ZnMgSr [No. 129], (001)-oriented surface, thickness t = 8.0 Å
functional: r2SCAN+rVV10+SOC
surface energy σ: 0.5 J m⁻²

Ni<sub>2</sub>YCaAs<sub>2</sub> [No. 164]
functional: r2SCAN+SOC
density of states N(E) averaged over approximately E<sub>F</sub> ± 0.4 eV: 0.491 states/eV per atom

Ir<sub>3</sub>Ru<sub>3</sub>V<sub>2</sub> [No. 187], substitutional gold impurity at the iridium site, site fraction 1/9
functional: TM
density of states N(E) averaged over approximately E<sub>F</sub> ± 0.4 eV: 0.981 states/eV per atom

Ta2WMo6 [C2/m]
functional: PET-OMAD-S (machine-learned potential)
G<sub>VRH</sub>: 88.16 GPa
Young's modulus E in the Hill approximation: 236.4 GPa
Poisson's ratio (Hill): 0.341
polycrystalline P-wave velocity: 5.282 km/s
polycrystalline transverse sound velocity: 2.596 km/s
Debye temperature Θ<sub>D</sub> from the average sound velocity: 345.8 K

W<sub>2</sub>Nb<sub>2</sub>Ti<sub>3</sub>N<sub>7</sub> [No. 156]
functional: rVV10
remark: doubtful: it includes the strain energy of another functional's geometry
E<sub>form</sub>: -1.1 eV/atom

TiCdO<sub>3</sub> [No. 26], substitutional zinc impurity at the cadmium site (site 1 of 2), site fraction 1/8
functional: vdW-DF-C09
calculated largest gap near E<sub>F</sub>: 2.389 eV
calculated HOMO-LUMO gap: 2.389 eV
experiment: undoped TiCdO3 (Pnma): band gap = 2.8 eV (powder, diffuse reflectance)

NbFeBa<sub>2</sub>O<sub>6</sub> [No. 225], neutral iron-site vacancy, calculated in a cell of 40 atoms
functional: r2SCAN
remark: not the ground state
average outward displacement of the defect's nearest neighbors: 0.116 Å
maximum host-atom displacement: 0.116 Å

GaCsCl<sub>3</sub> [No. 2], (010)-oriented surface, thickness t = 13.3 Å
functional: PBEsol
electron affinity: 2.1 eV